Simulation summary

We ran HISS on an isolated sheet of monoclinic Hf<sub>3</sub>Ti<sub>2</sub>Se<sub>10</sub> (C2/m, monoclinic) (2 ML) and found that its E<sub>vac</sub> − E<sub>VBM</sub> is 6.08 eV.

When the Zn<sub>Pd</sub> defect in tetragonal Sc<sub>2</sub>Pd<sub>2</sub>Ag (P4/mbm, tetragonal) (on 1 of 12 sublattice sites) is calculated with r²SCAN, the unit cell dimension a is 7.436 Å, the cell parameter along the c axis is 3.330 Å, the avg. dopant–NN distance (9 neighbors) is 2.809 Å and the relative change in mean atomic volume is 0.050 %.

We ran HSE06 on tetragonal FePtCu<sub>2</sub> (100) (I-4m2, tetragonal) (film thickness 3.7 Å) and found that its total magnetic moment per atom is 0.97 μB per atom.

We ran vdW-DF-cx on laurionite-type BaHOCl (010) (film thickness 7.1 Å) and found that its E<sub>vac</sub> − E<sub>VBM</sub> is 5.29 eV.

We ran r²SCAN on tetragonal U<sub>2</sub>Ir<sub>2</sub>Sn (100) (P4/mbm, tetragonal) (film thickness 11.4 Å) and found that its total magnetic moment per atom is 0.84 μB per atom.

We ran PBEsol on tetragonal Sc<sub>4</sub>AsTe<sub>3</sub> (100) (I4/mmm, tetragonal) (film thickness 14.2 Å) and found that its E<sub>vac</sub> − E<sub>F</sub> is 3.40 eV.

When Sr2SnO4 (Cmce) is measured, the optical gap is 4.6 eV (roughly, at an unstated temperature, by optical absorption). We ran HSE06 on orthorhombic strontium orthostannate (Cmce, orthorhombic) and found that its calculated max. energy gap near E<sub>F</sub> is 4.616 eV and its calculated energy of the lowest unoccupied state relative to the highest occupied state is 4.616 eV.

We ran HSE06 on cubic Mo<sub>3</sub>Pt<sub>2</sub>N (P4<sub>1</sub>32, cubic) and found that its calculated band gap E<sub>g</sub> is 0.00 eV.

When the W<sub>Mo</sub> defect in rhombohedral Cs<sub>3</sub>MoO<sub>3</sub>F<sub>3</sub> (R3, rhombohedral) (on 1 of 4 sublattice sites) is calculated with PBEsol (remark: doubtful: two programs disagree under PBEsol), the substitution energy E<sub>sub</sub> is -0.77 eV.

When rhombohedral Sc<sub>5</sub>AgSeS<sub>7</sub> (R3m, rhombohedral) is calculated with HSE06, the E<sub>f</sub> is -1.88 eV/atom.

We ran r²SCAN on orthorhombic La<sub>2</sub>AgCu<sub>3</sub>As<sub>4</sub> (C222, orthorhombic) and found that its density of electronic states g(E) within roughly 0.4 eV on either side of the Fermi level is 0.187 states/eV per atom.

We ran TM on monoclinic TiAl<sub>6</sub> (100) (C2/m, monoclinic) (film thickness 9.5 Å) and found that its density of electronic states g(E) within roughly 0.2 eV on either side of the Fermi level is 0.582 states/eV per atom.

When monoclinic Ag<sub>2</sub>CdSiS<sub>3</sub>Se (010) (Cm, monoclinic) (film thickness 3.9 Å) is calculated with MS0, the E<sub>vac</sub> − E<sub>VBM</sub> is 5.78 eV.

When monoclinic Zr<sub>4</sub>Ir<sub>4</sub>SiGe<sub>3</sub> (Pm, monoclinic) is calculated with r²SCAN, the incompressibility is 200 GPa.

When hexagonal Ni<sub>5</sub>Si<sub>3</sub> (P6<sub>3</sub>/mcm, hexagonal) is calculated with r²SCAN, the density of electronic states g(E) within roughly 0.4 eV on either side of the Fermi level is 0.353 states/eV per atom.

When a sheet of Zr2TiTe6 (C2/m) (2 layers) is calculated with HSE06+D3(BJ), the density of electronic states g(E) within roughly 0.2 eV on either side of the Fermi level is 0.203 states/eV per atom.

When the Ni<sub>Pt</sub> defect in trigonal Zr<sub>3</sub>Pt<sub>2</sub>AuAl<sub>3</sub> (P31m, trigonal) (on 1 of 6 sublattice sites) is calculated with r²SCAN, the substitution energy E<sub>sub</sub> is 1.50 eV.

When monoclinic AgCdAlTe<sub>3</sub> (010) (Cm, monoclinic) (film thickness 4.4 Å) is calculated with PBEsol, the E<sub>vac</sub> − E<sub>VBM</sub> is 5.22 eV.

We ran PET-OMat-S (machine-learned potential) on the Pb<sub>Ga</sub> defect in cubic Co<sub>7</sub>Ga (Fm-3m, cubic) (on 1 of 4 sublattice sites) and found that its substitution energy E<sub>sub</sub> is 2.58 eV.

When the (110) surface of CuAsO4 (I41md) (4.5 Å film) is calculated with r²SCAN, the E<sub>vac</sub> − E<sub>VBM</sub> is 8.40 eV.

When monoclinic W<sub>4</sub>MoSi<sub>10</sub> (001) (C2/m, monoclinic) (film thickness 14.8 Å) is calculated with r²SCAN+rVV10, the calculated band gap E<sub>g</sub> is 0.00 eV.

When a slab model of the (101) surface of samarium vanadate (thickness ~9 Å, S replacing the outermost O atoms) is calculated with PBEsol, the average distance from each atom to its closest neighbor is 1.843 Å, the out-of-plane distance between the outermost atoms is 9.509 Å and the distance from a substituted site to the nearest host atom in the film is 2.205 Å.

When hexagonal TiMoCN (P6<sub>3</sub>mc, hexagonal) is calculated with r²SCAN, the unit cell dimension a is 2.915 Å and the cell parameter along the c axis is 11.13 Å.

We ran r²SCAN on the Mo<sub>Nb</sub> defect in monoclinic indium niobate (P2/c, monoclinic) (on 1 of 4 sublattice sites) and found that its calculated max. energy gap near E<sub>F</sub> is 2.462 eV and its calculated energy of the lowest unoccupied state relative to the highest occupied state is 0.496 eV.